Simulation summary

Compound  Symmetry  System  Theory  Remark  Result  measured
Ca2PF  Pmmn  +1% biaxial strain in the (001) plane  MACE-MPA-0 (machine-learned potential)  -  energy relative to the unstrained structure 1.263 meV/atom; half-trace of the in-plane stress tensor (compression negative) 0.929 GPa  -
W  Pm-3n, #223  (001)-plane biaxial strain: +0.75%  mBEEF  -  cell volume per atom 15.8 A^3/atom  unstrained W (Pm-3n): volume = 16.42 Å³/atom (diffraction)
barium zirconium lead oxide Ba3Zr2PbO9  P-3m1, #164  (0001)-plane biaxial strain: -0.75%  DFT-r2SCAN  without LO-TO splitting  ω_max(Γ) 786 cm⁻¹  -
WMoPd4 intermetallic  P4/mmm, #123  -  PET-OMAD-S (machine-learned potential)  -  G_H 96.70 GPa; VRH Young's modulus 253.2 GPa; elastic tensor component C11 377.6 GPa; elastic tensor component C12 118.9 GPa; elastic tensor component C13 168.6 GPa; elastic tensor component C33 323.0 GPa  -
Pt3Cu2 intermetallic  R-3m, #166  under 16 GPa  DFT-PBEsol  -  lowest ω_opt(Γ) (< 0 if imaginary) 53.34 cm⁻¹  -
Hg4S3Se  Pmn2_1, #31  -  optB88-vdW  -  enthalpy of formation -0.45 eV per atom  -
Cs2MnCl4Br2  I4/mmm  -  DFT-PBEsol  -  cell volume per atom 30.0 A^3/atom  -
Ti4Si3GeTe4  I-42m  -  DFT-PBEsol  -  a-axis lattice constant 5.084 Å; ρ_calc 6.399 g/cc; average nearest-neighbor distance ⟨d_NN⟩ 2.660 Å  -
Lu2RuAgC  P4/mmm  -  DFT-PBEsol  -  enthalpy of formation -0.39 eV per atom  -
ZrNbMo intermetallic  P3m1, #156  -  PET-OMAD-S (machine-learned potential)  without LO-TO splitting  ω_max(Γ) 182 cm⁻¹  -
TaMoSe2Te2  P3m1, #156  (0001)-plane biaxial strain: +0.8%  rVV10  -  density of electronic states g(E) within roughly 0.2 eV on either side of the Fermi level 0.534 states/eV per atom; energy relative to the unstrained structure 1.493 meV/atom; half-trace of the in-plane stress tensor (compression negative) 1.206 GPa  -
B20 CrSi  -  -  PET-OMAD-S (machine-learned potential)  -  bulk modulus K 206 GPa  -